First-principles data

With PBE+D3(BJ), we obtain for InGa₃Se₄ (P3m1, no. 156) (-0.75% axial strain in the [112̄0] direction) a calculated energy band gap of 0.6 eV.
Calculations on high-pressure rhombohedral KO₃Cl (at the lattice parameters of KO₃Br) with HSE06@PBE yield a calculated energy band gap of 6.8 eV. Experiment gives unstrained KO3Cl (P21/m) a band gap of 8.0 eV (reflection and photoemission yield spectra).
With DFT (PBE), we obtain for PbHgSSe (Pmm2, no. 25) a calculated energy band gap of 0.0 eV.
With DFT (PBEsol), we obtain for Ti₃Nb₃Al₂C₄ (P3̄m1, no. 164) ((0001) in-plane biaxial strain of +3%) a calculated energy band gap of 0.0 eV.
Calculations on Sc₂RuFeO₆ (R3, no. 146) with HSE06 hybrid DFT (remark: doubtful) yield a calculated energy band gap of 0.0 eV.
Calculations on Zr₄RuPt₃Si₄ (Pm, no. 6) with r2SCAN meta-GGA yield a calculated energy band gap of 0.0 eV.
Calculations on Pb₄C₃Ge (P4̄m2, no. 115) ((001) in-plane biaxial strain of +3%) with revPBE+D3(BJ) yield a calculated energy band gap of 0.0 eV.
Calculations on In₂GaAs₃ (I4̄m2, no. 119) ((001) in-plane biaxial strain of -1.6%) with HSE06 hybrid DFT yield a calculated energy band gap of 0.4 eV.
Calculations on cubic perovskite lanthanum aluminium oxide ((001) in-plane biaxial strain of +1%) with optB86b-vdW yield a calculated energy band gap of 3.4 eV. In the lab, unstrained LaAlO3 (R-3c) shows a band gap of 5.6 eV (single crystal, optical measurement).
Calculations on Sr2MgWO6 (I4/m) (-3.6% biaxial strain in the (001) plane) with DFT (PBE) yield a calculated energy band gap of 3.1 eV. In experiments on unstrained Sr2MgWO6 (I4/m), the optical gap is 3.6 eV (onset of absorption, approximate).
With DFT (PBE), we obtain for Cs2TlBiF6 (Fm-3m) a calculated energy band gap of 3.1 eV.
Calculations on ZnO (F-43m) with GW (G0W0 from PBE) yield a calculated energy band gap of 1.9 eV. Experimentally, it has a band gap of 3.27 eV (zinc blende).
Calculations on Sn₂S₃Se (P3m1, no. 156) ((0001) in-plane biaxial strain of +0.5%) with optB88-vdW yield a calculated energy band gap of 0.6 eV.
Calculations on In3GaPAs3 (Pm) (-2.4% biaxial strain in the (100) plane) with DFT (PBEsol) yield a calculated energy band gap of 0.0 eV.
With DFT-LDA, we obtain for MnTaP2 (P-3m1) a calculated energy band gap of 0.0 eV.
With DFT-LDA, we obtain for InGa4N5 (R3m) a calculated energy band gap of 0.8 eV. Experimentally, InGa4N5 (alloy, P63mc) has a band gap of 2.66 eV (film, 45 nm, band-edge photoluminescence peak).